Simulation summary

We ran r²SCAN+D3(BJ) on C₇H₅F₂NO [No. 4] and found that its lattice parameter a is 4.435 Å, its unit-cell edge length b is 8.472 Å, its D_calc is 1.669 g/cm^3, its mean distance to the closest neighbouring atom is 1.171 Å, its angle between the a and c axes of the conventional cell is 98.47 deg and its distance from fluorine to the closest atom in its first coordination shell is 1.345 Å. As measured, it has a = 4.468, b = 8.486, c = 8.881 Å (single crystal, 123 K, single-crystal X-ray diffraction, on the paper's own axes).
When Cu2 Ga1 Mn1 [No. 225] (parallel (FM) spin order) is calculated with PBEsol, the lattice parameter a is 5.849 Å, the D_calc is 8.358 g/cm^3 and the mean distance to the closest neighbouring atom is 2.533 Å.
We ran r2SCAN on Ni3Sn-type Ti₃In (ε_[11̄00] = -1%, uniaxial) and found that its lattice parameter a is 5.866 Å, its lattice parameter c is 4.781 Å, its D_calc is 5.980 g/cm^3, its mean distance to the closest neighbouring atom is 2.912 Å, its distance from indium to the closest atom in its first coordination shell is 2.929 Å and its largest In–ligand distance in the first coordination shell is 2.966 Å. Measurements on unstrained Ti3In (D0_19 (Ni3Sn type), P63/mmc) find a = 5.92 Å (298 K, X-ray diffraction).
We ran HSE06 on Ag1 Cl3 Mg1 [No. 148] and found that its lattice parameter a is 6.551 Å, its lattice parameter c is 18.35 Å, its D_calc is 3.485 g/cm^3 and its mean distance to the closest neighbouring atom is 2.528 Å.
When Ti2ZrMoS8 [P2/m] (-0.75% uniaxial strain along [100]) is calculated with rVV10, the lattice parameter a is 5.984 Å, the unit-cell edge length b is 3.469 Å, the lattice parameter c is 11.58 Å, the D_calc is 3.726 g/cm^3, the mean distance to the closest neighbouring atom is 2.464 Å and the distance from sulfur to the closest atom in its first coordination shell is 2.445 Å.
We ran r2SCAN on Ag1 Al1 Hf1 Pd1 [No. 216] and found that its lattice parameter a is 6.467 Å, its D_calc is 10.31 g/cm^3 and its mean distance to the closest neighbouring atom is 2.800 Å.
When Rh5 Sn3 [No. 65] (biaxially strained by -2.4% in the (001) plane) is calculated with r2SCAN, the lattice parameter a is 7.170 Å, the unit-cell edge length b is 8.218 Å, the lattice parameter c is 4.247 Å, the D_calc is 11.56 g/cm^3, the mean distance to the closest neighbouring atom is 2.675 Å and the distance from rhodium to the closest atom in its first coordination shell is 2.618 Å.
When Au1 Pt3 [No. 65] is calculated with r2SCAN, the lattice parameter a is 5.624 Å, the unit-cell edge length b is 8.019 Å, the lattice parameter c is 2.807 Å, the D_calc is 20.52 g/cm^3 and the mean distance to the closest neighbouring atom is 2.807 Å.
When Ge2 Ni2 Np1 [No. 123] (ε_[001] = +0.5%, uniaxial) is calculated with PBEsol, the lattice parameter a is 3.962 Å, the mean distance to the closest neighbouring atom is 2.476 Å and the largest Ni–ligand distance in the first coordination shell is 2.330 Å.
We ran PBEsol on Fe2 Mn3 Ni1 Pt2 [No. 25] and found that its lattice parameter a is 2.888 Å, its unit-cell edge length b is 5.703 Å, its lattice parameter c is 5.953 Å, its D_calc is 12.29 g/cm^3, its mean distance to the closest neighbouring atom is 2.458 Å and its distance from platinum to the closest atom in its first coordination shell is 2.594 Å.
We ran PBEsol on Nd2AlNO3 [I4mm] and found that its lattice parameter a is 3.676 Å, its lattice parameter c is 12.30 Å, its D_calc is 7.543 g/cm^3 and its mean distance to the closest neighbouring atom is 2.036 Å. Experimentally, it has a = 3.72 Å (tetragonal) and a density of 7.05 g/cm³ (tetragonal, experimental, not X-ray).
We ran r2SCAN on Mg4CuGa [I422] (at 2 GPa) and found that its lattice parameter a is 6.509 Å, its lattice parameter c is 5.153 Å, its D_calc is 3.507 g/cm^3, its mean distance to the closest neighbouring atom is 2.696 Å, its distance from gallium to the closest atom in its first coordination shell is 2.576 Å and its largest Ga–ligand distance in the first coordination shell is 2.756 Å.
We ran r2SCAN on B2 IrAl [Pm-3m] (at 4 GPa) and found that its lattice parameter a is 2.979 Å, its D_calc is 13.77 g/cm^3, its mean distance to the closest neighbouring atom is 2.580 Å, its distance from iridium to the closest atom in its first coordination shell is 2.580 Å, its largest Ir–ligand distance in the first coordination shell is 2.580 Å and its dilatation ΔV/V is -1.515 %. In experiments on IrAl (Pm-3m) at ambient pressure, a = 2.987 Å. In experiments on IrAl (Pm-3m) at ambient pressure, the density is 13.709 g/cm³ (X-ray).
When K2 O1 [No. 62] is calculated with PBEsol, the lattice parameter a is 6.799 Å, the unit-cell edge length b is 4.295 Å, the lattice parameter c is 8.128 Å, the D_calc is 2.636 g/cm^3 and the mean distance to the closest neighbouring atom is 2.647 Å. Experimentally, K2 O1 (cubic, Fm-3m) has a density of 2.32 g/cm³ (293 K, listed as specific gravity).
We ran r²SCAN+D3(BJ) on Bi3 Se4 [No. 166] (ε_[0001] = +1%, uniaxial) and found that its lattice parameter a is 4.313 Å, its lattice parameter c is 38.14 Å, its D_calc is 7.646 g/cm^3, its mean distance to the closest neighbouring atom is 2.903 Å, its distance from selenium to the closest atom in its first coordination shell is 2.849 Å and its largest Se–ligand distance in the first coordination shell is 3.175 Å. Experimentally, unstrained Bi3 Se4 (rhombohedral, related to tetradymite, R-3m) has a = 4.23, c = 40.5 Å (hexagonal axes, electron diffraction).
We ran r2SCAN on orthorhombic MgSiO₃ perovskite and found that its lattice parameter a is 4.932 Å, its unit-cell edge length b is 6.897 Å, its lattice parameter c is 4.769 Å, its D_calc is 4.111 g/cm^3 and its mean distance to the closest neighbouring atom is 1.834 Å. Measurements on it find a = 4.778, b = 4.931, c = 6.901 Å (orthorhombic perovskite (Pbnm), single crystal, 300 K, (Pbnm setting, single-crystal x-ray diffraction, on the paper's own axes) and a density of 4.1 g/cm³ (bridgmanite, GdFeO3-type perovskite).
When Rb2 S6 Tb3 Tl1 [No. 12] is calculated with PBEsol, the lattice parameter a is 6.957 Å, the unit-cell edge length b is 12.05 Å, the lattice parameter c is 7.832 Å, the D_calc is 5.531 g/cm^3, the mean distance to the closest neighbouring atom is 2.862 Å and the angle between the a and c axes of the conventional cell is 107.2 deg.
We ran r2SCAN on Ag6 Ge1 O8 S1 [No. 141] and found that its lattice parameter a is 6.978 Å, its lattice parameter c is 18.28 Å, its D_calc is 6.564 g/cm^3, its mean distance to the closest neighbouring atom is 1.861 Å, its distance from sulfur to the closest atom in its first coordination shell is 1.482 Å and its largest S–ligand distance in the first coordination shell is 1.482 Å. In experiments on it, a = 7.149, c = 18.063 Å (diffraction).
We ran PBEsol on Sc4RuCo3 [P4/mmm] and found that its lattice parameter a is 3.104 Å, its lattice parameter c is 12.36 Å, its D_calc is 6.381 g/cm^3 and its mean distance to the closest neighbouring atom is 2.676 Å.
When Al1 B2 N3 [No. 12] (at 1.5 gigapascals) is calculated with r²SCAN+rVV10, the lattice parameter a is 13.31 Å, the unit-cell edge length b is 2.655 Å, the lattice parameter c is 7.958 Å, the D_calc is 2.530 g/cm^3, the mean distance to the closest neighbouring atom is 1.485 Å and the distance from nitrogen to the closest atom in its first coordination shell is 1.406 Å.
We ran r2SCAN on Bi2 Ga1 Ti3 Zr3 [No. 189] (biaxially strained by +0.8% in the (0001) plane) and found that its lattice parameter a is 7.405 Å, its lattice parameter c is 3.969 Å, its D_calc is 7.972 g/cm^3, its mean distance to the closest neighbouring atom is 2.768 Å, its distance from bismuth to the closest atom in its first coordination shell is 2.945 Å and its largest Bi–ligand distance in the first coordination shell is 3.031 Å.
We ran r²SCAN+D3(BJ) on C4H5BrClN3 [P-1] (at 0.5 GPa) and found that its lattice parameter a is 5.791 Å, its unit-cell edge length b is 7.077 Å, its lattice parameter c is 8.228 Å, its D_calc is 2.189 g/cm^3, its mean distance to the closest neighbouring atom is 1.239 Å and its distance from bromine to the closest atom in its first coordination shell is 1.880 Å.
We ran r2SCAN on Fe1 O4 Sb1 [No. 109] (moments aligned ferromagnetically) and found that its lattice parameter a is 6.551 Å, its lattice parameter c is 6.045 Å, its D_calc is 6.185 g/cm^3 and its mean distance to the closest neighbouring atom is 1.941 Å. When Fe1 O4 Sb1 (rutile, P42/mnm) is measured, the density is 6 g/cm³ (powder).
When A15 V₃Ir is calculated with PBEsol, the lattice parameter a is 4.739 Å, the D_calc is 10.77 g/cm^3 and the mean distance to the closest neighbouring atom is 2.439 Å. When V3Ir (Pm-3n) is measured, a = 4.79 Å (A15).
When Hf1 Se2 Te6 Zr3 [No. 10] (biaxially strained by -1.2% in the (010) plane) is calculated with r²SCAN+rVV10, the lattice parameter a is 9.378 Å, the unit-cell edge length b is 3.957 Å, the lattice parameter c is 9.501 Å, the D_calc is 6.481 g/cm^3, the mean distance to the closest neighbouring atom is 2.796 Å and the distance from tellurium to the closest atom in its first coordination shell is 2.856 Å.
When Mg1 O6 Sn5 [No. 99] (at 3 gigapascals) is calculated with rev-vdW-DF2, the lattice parameter a is 3.838 Å, the lattice parameter c is 13.28 Å, the D_calc is 6.059 g/cm^3, the mean distance to the closest neighbouring atom is 2.165 Å, the distance from tin to the closest atom in its first coordination shell is 2.217 Å and the largest Sn–ligand distance in the first coordination shell is 2.253 Å.
When Ge2 Mn6 Sn4 Y1 [No. 191] is calculated with PBE, the lattice parameter a is 5.347 Å and the lattice parameter c is 8.715 Å. When it is measured, a = 5.399, c = 8.68 Å (295 K, powder XRD).
We ran HSE06 on S1 Zn1 [No. 186] and found that its lattice parameter a is 3.830 Å, its lattice parameter c is 43.83 Å, its D_calc is 4.068 g/cm^3, its mean distance to the closest neighbouring atom is 2.346 Å, its distance from zinc to the closest atom in its first coordination shell is 2.345 Å and its largest Zn–ligand distance in the first coordination shell is 2.351 Å. Experiment gives S1 Zn1 (hexagonal, P63mc) a density of 4.09 g/cm³.
When C₁₀H₈Br₂F₂N₂Pd [No. 2] (at 0.5 gigapascals) is calculated with rVV10, the lattice parameter a is 4.454 Å, the unit-cell edge length b is 7.633 Å, the lattice parameter c is 9.016 Å, the D_calc is 2.647 g/cm^3, the mean distance to the closest neighbouring atom is 1.309 Å and the distance from fluorine to the closest atom in its first coordination shell is 2.003 Å.
When MoRu2 [C2/m] (+1% uniaxial strain along [100]) is calculated with r2SCAN, the lattice parameter a is 10.07 Å, the unit-cell edge length b is 2.721 Å, the lattice parameter c is 6.444 Å, the D_calc is 11.57 g/cm^3, the mean distance to the closest neighbouring atom is 2.641 Å and the distance from ruthenium to the closest atom in its first coordination shell is 2.630 Å.
When Sc4TiCd5 [P4/mmm] (+0.5% biaxial strain in the (110) plane) is calculated with PBEsol, the lattice parameter a is 3.455 Å, the lattice parameter c is 17.31 Å, the D_calc is 6.348 g/cm^3, the mean distance to the closest neighbouring atom is 2.974 Å, the distance from cadmium to the closest atom in its first coordination shell is 2.893 Å and the largest Cd–ligand distance in the first coordination shell is 3.532 Å.
We ran r2SCAN on VCr4Mo2 [R-3m] and found that its lattice parameter a is 4.172 Å, its lattice parameter c is 17.89 Å, its D_calc is 8.327 g/cm^3 and its mean distance to the closest neighbouring atom is 2.525 Å.